Calculated properties

With rev-vdW-DF2, we obtain for Ni2SbTe2 (No. 194) a lattice constant a of 3.920 Å, a lattice constant c of 15.68 Å, a density of 7.870 g/cm³ and a mean distance to the nearest neighbour of 2.583 Å. In the lab, it shows a = 3.903, c = 15.634 Å (diffraction).
Calculations on TlInP2 (No. 160) (+2% (11-20) biaxial strain) with DFT-LDA yield an energy relative to the unstrained cell of 7.780 meV/atom and a mean in-plane stress, positive in tension of 2.358 GPa.
Calculations on InAlPAs (R3m) (+1% biaxial strain in the (0001) plane) with PET-OMat-S (machine-learned potential) (remark: without LO-TO splitting) yield a highest zone-center phonon of 349 cm-1.
With PBE+U, we obtain for Ba3V4O9 (No. 5) a largest spin moment on one atom of 1.890 μB.
Calculations on CdCuO2 (No. 129) with HSEsol yield a calculated band gap of 0.00 eV.
Calculations on W3MoS4Se4 (No. 6) (uniaxial strain ∥ [010]: +0.75%) with DFT-LDA (remark: doubtful) yield an electron effective mass of 0.65 m_e.
With GW (G0W0 from PBEsol), we obtain for vacancy-ordered double perovskite Rb2TeCl6 (Fm-3m) a calculated band gap of 4.06 eV. Experimentally, it has an optical gap of 2.38 eV (300 K, diffuse reflectance).
With DFT (PBE), we obtain for RbN2 (No. 139) (in the unit cell of CsN2) a lowest optical phonon at the zone centre (negative if imaginary) of 93.26 cm⁻¹.
With PET-MAD-S 1.6 (machine-learned potential), we obtain for In2GaTe2Se (No. 71) a volume of 27.1 Å³/atom.
With WC, we obtain for YN (Fm-3m) (on the lattice of LuN) a calculated band gap of 0.00 eV. In experiments on unstrained YN (Fm-3m), the band gap is 1.5 eV.
With rev-vdW-DF2, we obtain for Ba2ZrTiO6 (Fm-3m) (-0.5% uniaxial strain along [110]) an electron effective mass of 0.58 m_e.
Calculations on Fe2Ru2Ni (No. 107) with revTPSS (remark: doubtful: it includes the strain energy of another functional's geometry) yield a formation energy of 0.14 eV/atom.